Calculated properties

## Li<sub>2</sub>Mg<sub>2</sub>In (space group R3m)
the RPA on formation and cohesion (on r2SCAN's orbitals) results
formation energy by the RPA: -0.17 eV per atom
cohesive energy by the RPA: 1.79 eV per atom

## Tl<sub>3</sub>PbSe<sub>4</sub> (space group Pm-3m)
r2SCAN results
density: 8.45 g/cm³
cohesive energy: 2.81 eV/atom
states at Fermi level: 0.53 per eV per atom

## InSb<sub>5</sub> (space group Immm)
r2SCAN+rVV10 results
net magnetic moment: 0.00 μB/atom

## PbMg(CO3)2 (space group R-3)
r2SCAN results
density: 5.02 g/cm³
energy above competing phases: -2 meV/atom
cohesive energy: 5.53 eV/atom

## K<sub>2</sub>LiCuF<sub>6</sub> (space group Fm-3m)
r2SCAN results
largest atomic moment: 1.22 μB
magnetisation: 0.00 T
lead of parallel spins over the best other order: -6 meV per magnetic atom

## MgS (space group F-43m)
r2SCAN, for one domain at 0 K results
size of the longitudinal piezoelectric coefficient d along c: 0.0 pC/N

## Li<sub>2</sub>BeCl<sub>4</sub> (space group R-3)
r2SCAN results
volume: 22.7 Å³/atom

## Li<sub>2</sub>ZnIn<sub>2</sub> (space group I4<sub>1</sub>/amd)
r2SCAN results
volume: 20.1 Å³/atom

## TlBa<sub>2</sub>TeO<sub>6</sub> (space group R-3)
r2SCAN results
formation energy: -1.98 eV/atom

## MgP (space group Fm-3m)
r2SCAN, for the best-conducting or the mean polarisation results
energy of the lowest plasmon for the best-conducting or the mean polarisation: 2.88 eV

## 2H-LiNbS<sub>2</sub> (space group P6<sub>3</sub>/mmc)
HSE06 results
net magnetic moment: 0.00 μB/atom

## PbBi (space group P4/mmm)
r2SCAN results
volume: 32.1 Å³/atom

## NaUTeO<sub>6</sub> (space group C2/m)
r2SCAN results
electronic permittivity: 4.99
lowest optical vibration: -168 cm⁻¹
highest vibration at Γ, with the longitudinal shift: 774 cm⁻¹

## CaZn<sub>2</sub> (space group P6<sub>3</sub>/mmc)
r2SCAN results
width of the hyperbolic range of photon energy: 0.00 eV
chroma C*: 2
lightness L*: 86
redness a*: 0.00
yellowness b*: -2
least plasma energy over polarisations: 4.57 eV

## GaO(OH) (space group R3m)
r2SCAN+rVV10 results
formation energy: -1.75 eV/atom
experiment: GaO(OH) (Pnma): formation enthalpy -705.1 kJ/mol (powder, from solubility measurements and heat-capacity entropy)

## NaTa<sub>2</sub>Nb<sub>2</sub>O<sub>6</sub> (space group P4/mmm)
r2SCAN+rVV10, for the best-conducting or the mean polarisation results
energy of the lowest plasmon for the best-conducting or the mean polarisation: 12.71 eV

## Tl2BrF (space group I4/mcm)
HSE06 results
calculated band gap: 2.62 eV

## Na<sub>2</sub>AuSb (space group Cmcm)
r2SCAN with spin-orbit coupling results
inversion energy by r2SCAN (negative if inverted): 0.47 eV

## Rb2SSeTe (space group Cm)
r2SCAN+rVV10 results
formation energy: -0.96 eV/atom

## LiAu<sub>2</sub> (space group I4/mmm)
r2SCAN results
density: 13.80 g/cm³
cohesive energy: 3.17 eV/atom
states at Fermi level: 0.22 per eV per atom

## Mo<sub>3</sub>Ir (space group Pm-3n)
PBEsol results
formation energy: -0.10 eV/atom

## NaAcTi<sub>2</sub>O<sub>6</sub> (space group Amm2), ion: Na, by: vacancy, directions: 1
rev-vdW-DF2 (on a learned potential's structures, which DFT didn't relax again where its forces were small, with any size correction from that potential's own relaxations) results
migration barrier for Na by vacancies: 1.25 eV

## MgPtSi (space group F-43m)
PBEsol results
calculated band gap: 0.00 eV
experiment: MgPtSi (phase not stated): band gap 0 eV (a metal, no gap)

## Sr<sub>2</sub>Ag<sub>3</sub>Cd (space group P6<sub>3</sub>/mmc)
a learned potential, which relaxed it where DFT didn't results
volume, as a learned potential alone relaxes it: 24.45 Å³ per atom
formation energy, as a learned potential alone relaxes it: -0.205 eV per atom
energy above rivals, as a learned potential alone relaxes it: 55 meV per atom